Task: estimate the DFT-r2SCAN result for Be2CoCu (space group Fm-3m).
Answer: maximum on-site magnetic moment 1.15 μB, magnetic polarization J 0.00 T, absolute spin polarisation at the Fermi level 0.0 % and energy change from FM to the most stable non-FM ordering -84.6 meV per magnetic atom

Q: What does r2SCAN+rVV10 give for CrSiTe3 (space group R-3)?
A: The maximum on-site magnetic moment is 3.20 μB, the magnetic polarization J is 0.25 T and the energy change from FM to the most stable non-FM ordering is 1 meV per magnetic atom.
Measurements on it find an ordered moment of 2.86 μB (layered rhombohedral, single crystal, for Cr, 2 K, dc magnetization) and a saturation moment per atom of 0.6 μB (layered van der Waals honeycomb, single crystal, 2 K, isothermal magnetization).